{"formula": "CdH2O2", "sg": "P-3m1", "case": "nanosheet, 4 layers", "xc": "r2SCAN+rVV10", "calculated band gap [eV]": 2.3, "experiment": "CdH2O2 (P-3m1): band gap = 4.45 eV (nanostructure, 40 nm, optical absorption)"}
{"formula": "Sb2S2Te", "sg": "Cm", "xc": "r2SCAN+D4", "calculated band gap [eV]": 0.8}
{"formula": "α-bismuth", "case": "(10-11) surface, 7.4 Å film", "xc": "DFT-PBEsol", "calculated band gap [eV]": 0.0, "experiment": "bulk Bi (R-3m): smallest direct gap = 0.01 eV (0 K, L-point gap of a semimetal, indirect band overlap)"}
{"formula": "zinc-blende GeC", "sg": "F-43m", "xc": "DFT-PBE", "calculated band gap [eV]": 1.6}